DFT results

Compound; Symmetry; System; Method; Remark; Result; experiment
Zr2MgN3; P-3m1; -; r²SCAN; -; "volumetric mass density 5.92 g/cc; signed distance to the hull of all other phases (positive above) 39 meV per atom; cohesion energy 6.28 eV per atom; electronic DOS g(EF) 0.18 per eV per atom"; -
Ni2Ge3O8; C2/m; -; HSE06, on the structure from r2SCAN+U, of the electrons alone, at long wavelengths; -; "birefringence 0.080; refractive index n 1.942"; -
PbSe3; P21/m; -; r2SCAN+rVV10; -; mean atomic volume 29.5 Å³ per atom; -
Tl3ScSi2Te6; P-31c; -; HSE; -; calculated bandgap 1.28 eV; -
Ta2Cu3O8; P-1; temperature: 300; Boltzmann equation in PET-OMat, on a structure that the potential relaxed and DFT didn't; without scattering by spins; "BTE-calculated LTC along the b axis at 300 K using a machine-learning force field (MLFF) 5.91 W/m·K; lattice thermal conductivity κL in the c direction at 300 K from the phonon BTE with a machine learning interatomic potential 3.72 W/m·K"; -
CF4; I-43m; (211) surface; r2SCAN+rVV10; -; surface energy σ 0.07 J m-2; -
ilmenite SnTiO3; -; -; HSE06+D3; -; mean atomic volume 14.6 Å³ per atom; -
GaMgON; Pca2_1; -; HSE; -; mean atomic volume 11.7 Å³ per atom; -
Cs4Dy3BiS8; R-3m; -; r²SCAN; -; "volumetric mass density 5.23 g/cc; signed distance to the hull of all other phases (positive above) 0 meV per atom"; -
V3Bi2Cs3O12; Cc; -; r²SCAN; -; formation enthalpy -2.25 eV per atom; -
Zn17La2; R-3m; -; r²SCAN; -; "ωp,mid/ωp,max (principal values) 0.96; solar absorptivity of a planar surface 33 %; visible light transmittance of a film 10 nm thick 11 %; localized surface plasmon resonance quality factor −ε1/ε2 at 633 nm 0.10; reflectance at 633 nm 65 %; difference in reflectivity between polarization directions at a wavelength of 633 nm 1 points"; -
Sn2Sb; P-3m1; (12-31) facet; r2SCAN+rVV10; -; electron work function 4.33 eV; -
Al2AuLi; Fm-3m; -; r²SCAN; -; mean atomic volume 14.9 Å³ per atom; -
Al2Ir2Ru2TiZr; P-4m2; temperature: 300, mass of: Ir, mass: 102.9; Boltzmann equation in r2SCAN, with Ir's mass set to 102.9; -; "relative coherence contribution to the lattice thermal conductivity at 300 K (BTE, r2SCAN, one element's mass changed) 1.00 %; Γ_4ph/Γ_total of heat-carrying phonons at 300 K (r2SCAN, BTE, mass of one element changed) 3.0 %; mean free path Λ50 at which the normalized cumulative κ_lat reaches 0.5 (r²SCAN BTE, one element's mass modified, T = 300 K) 47.4 nm; r2SCAN phonon thermal conductivity in the a direction at 300 K from Boltzmann transport theory with one element's mass artificially altered 22.15 W/m·K; phonon thermal conductivity along the b axis at T = 300 K from r²SCAN Boltzmann transport calculations with the mass of one atomic species modified 22.15 W/m·K; r²SCAN Boltzmann transport lattice thermal conductivity κ_lat along c at 300 K with an artificial mass for one element 22.47 W/m·K"; -
WMoSe4; P-6m2; carriers: holes; HSE; -; "smallest principal hole effective mass (HSE06) 0.59 m_e; mh* in the heaviest direction (HSE06) 1.31 m_e; assured HSE06 hole DOS effective mass 0.75 m_e; HSE06 hole complexity factor 1.1; assured HSE06 complexity factor for holes 1.1; smallest HSE06 direct gap between the top two valence bands near the band edge 0.40 eV"; -
Bi2NiMnO6; P21/c; -; r2SCAN+U with the gap of HSE06, with independent particles; -; "k_film(365 nm) 0.54; index of refraction of the film at 365 nm 3.35"; -
calcium peroxide; I4/mmm; -; r2SCANh; -; "calculated Eg (direct) 4.62 eV; volumetric mass density 3.35 g/cc; signed distance to the hull of all other phases (positive above) 85 meV per atom"; density = 3.23 g/cm³
Lu3GdO6; Ibca; -; r²SCAN; -; "shear modulus μ 70 GPa; Young's modulus (Y) 182 GPa"; -
InPS4; I-4; -; r2SCAN+rVV10; -; mean atomic volume 24.0 Å³ per atom; volume = 23.87 Å³/atom (diffraction)
sodium nickel oxide; Pmmn; -; r2SCAN+U; -; "maximum atomic magnetic moment μ_max 0.96 Bohr magnetons; Js 0.00 T; energy advantage of parallel spin alignment over the best alternative arrangement -58 meV per magnetic atom"; NaNiO2 (monoclinic Jahn-Teller distorted layered structure, C2/m): ordered moment = 1 μB (powder, for Ni, neutron diffraction)
Pd4Ba5S; P4_2/mmc; -; GGA-PBEsol; -; "volumetric mass density 6.34 g/cc; signed distance to the hull of all other phases (positive above) 45 meV per atom; electronic DOS g(EF) 0.21 per eV per atom"; -
Os3Sc3Ge2B; P-6; -; r²SCAN; -; bulk modulus B0 193 GPa; -
GaMgLuO4; R3m; -; r²SCAN; -; net magnetic moment μ 0.00 μB per atom; -
SnCaNaBrCl4; P2_1/c; -; r2SCAN+rVV10; -; bulk modulus B0 16 GPa; -
Y2AsSe; P4/mmm; -; r2SCAN+rVV10; -; calculated bandgap 0.00 eV; -
Nb2MoSe; P4/nmm; -; r²SCAN; -; bulk modulus B0 74 GPa; -
Li2PbSiTe4; I-42m; -; r2SCAN+rVV10; -; "volumetric mass density 5.45 g/cc; cohesion energy 3.22 eV per atom"; -
ReZnN3; R3c; -; r²SCAN; -; net magnetic moment μ 0.00 μB per atom; -
Ru5FeB12; Pmm2; -; r²SCAN; -; "maximum atomic magnetic moment μ_max 1.24 Bohr magnetons; Js 0.00 T; unsigned degree of spin polarisation at EF 0.00 %; energy advantage of parallel spin alignment over the best alternative arrangement -17 meV per magnetic atom"; -
InBiRbCl6; F-43m; -; r²SCAN; -; "volumetric mass density 3.34 g/cc; signed distance to the hull of all other phases (positive above) 123 meV per atom; cohesion energy 2.83 eV per atom; electronic DOS g(EF) 0.23 per eV per atom"; -
PdRe2O8; C2/c; -; HSE; -; calculated Eg (direct) 3.10 eV; -
Bi2ZrCs2; Ibam; (100) facet; r²SCAN; -; surface energy σ 0.18 J m-2; -